First-principles data

Co-Al compound CoAl (space group #198), (2 1 0) surface | r²SCAN | γ_surf: 2.14 J m-2
MnAs4O7 (space group #1) | r2SCAN+U | formation energy per atom: -1.49 eV atom⁻¹
Ca3Ti5O12 (space group R-3c), (010) surface | r2SCAN+U (remark: with the H2O split) | H2O adsorption energy (ΔE_ads) at a cationic metal or metalloid center: -2.51 eV | ΔΔE_ads(CO − H2O) at a metal/metalloid ion site: 0.94 eV
La7BiO12 (space group R-3) | r2SCAN+rVV10 | formation energy per atom: -3.40 eV atom⁻¹
TmPdAs (space group Pnma), interstitial H | r²SCAN (remark: in a cell of 24 atoms) | binding energy Eb of one inserted H atom: -0.69 eV | lattice volume expansion due to a single hydrogen interstitial: 4.7 Å^3
Y2S3 (space group Fddd) | r2SCAN+rVV10 | volume per atom: 25.7 A^3/atom; vs experiment: Y2S3 (P21/m): volume 23.57 Å³/atom (293 K, diffraction)
27H-SiC | r²SCAN | formation energy per atom: -0.27 eV atom⁻¹; vs experiment: SiC (β, cubic, F-43m): formation enthalpy -65.3 kJ/mol, or -0.338 eV/atom (298 K)
bismuth magnesium sulfide Bi4MgS7 (space group #8) | r2SCAN+rVV10 | density: 6.11 g cm⁻³ | E_hull (compound itself excluded from the hull): 18 meV atom⁻¹ | cohesive energy of the solid: 3.44 eV atom⁻¹